{"compound": "hcp Cu", "system": "under biaxial strain of +2% in the (11-20) plane", "lab value": "unstrained Cu (Fm-3m): volume 11.58 Å³/atom (diffraction)", "method": "PBEsol", "volume [Å³/atom]": 11.5}
{"compound": "In2Ga3AlN6", "space_group": "P3m1", "method": "PET-MAD-S 1.6 (machine-learned potential)", "volume [Å³/atom]": 12.6}
{"compound": "GeSi4C4Sn", "space_group": "P3m1", "method": "r2SCAN", "volume [Å³/atom]": 13.2}
{"compound": "HfCoGe2Si2", "space_group": "R3m", "system": "under biaxial strain of -3% in the (11-20) plane", "method": "PET-MAD-S 1.6 (machine-learned potential)", "volume [Å³/atom]": 15.5}
{"compound": "TaNb4N5", "space_group": "P-6m2", "system": "+1% uniaxial strain along [11-20]", "method": "PET-OMat-S (machine-learned potential)", "volume [Å³/atom]": 11.1}
{"compound": "Sr2TaSnO6", "space_group": "P4/mmm", "system": "external pressure of 2.5 GPa", "method": "PBE", "remark": "doubtful: the k-mesh, or the interpolation on it, may be too coarse", "volume [Å³/atom]": 13.9}
{"compound": "TiNbGe2Si2", "space_group": "F222", "method": "AM05", "volume [Å³/atom]": 14.9}
{"compound": "RuNbO4", "space_group": "Cmmm", "system": "at 5 GPa", "method": "PBEsol", "volume [Å³/atom]": 10.9}